Computed values

formula & space group & case & functional & result & lab value \\
\hline
NiGa2Se4 & I-4 & - & DFT-LDA & D(E) averaged from about 0.2 eV below to about 0.2 eV above E$_F$ 0.689 states/eV per atom; spin polarization near E$_F$ -25.15 %; highest spin magnetic moment among all atomic sites 0.734 μB & - \\
CuPdSn8 & C222 & - & DFT (r2SCAN) & E$_f$ 0.0 eV atom⁻¹ & - \\
Pd$_9$Al$_2$Cd & P$\bar{3}$m1, #164 & cell parameters taken from Pd$_9$CdIn$_2$ & HISS & theoretical band gap 0.0 eV & - \\
Cs$_2$K$_2$BeBi$_2$ & R3m, #160 & - & hybrid DFT (HSE06) & theoretical band gap 1.1 eV & - \\
Mg$_3$Au$_2$Cu & Cmmm, #65 & - & DFT (PBEsol) & E$_f$ -0.4 eV atom⁻¹ & - \\
CrB-type ScSi & Cmcm & - & DFT (r2SCAN) & a 3.995 Å; unit-cell parameter b 9.893 Å; lattice parameter c 3.660 Å; calculated density 3.354 g/cm³; mean distance to the closest neighbouring atom 2.599 Å & a = 3.988, b = 9.882, c = 3.659 Å (powder, experimental cell quoted from ICSD 42946, on the paper's own axes), density 3.363 g/cm³ (X-ray) \\
Mg2C3 & C2/m & - & DFT (PBEsol) & theoretical band gap 1.7 eV & - \\
FeAuNi & I4mm, #107 & - & hybrid DFT (HSE06) & D(E) averaged from about 0.2 eV below to about 0.2 eV above E$_F$ 0.296 states/eV per atom; spin polarization near E$_F$ -36.25 %; highest spin magnetic moment among all atomic sites 3.368 μB & - \\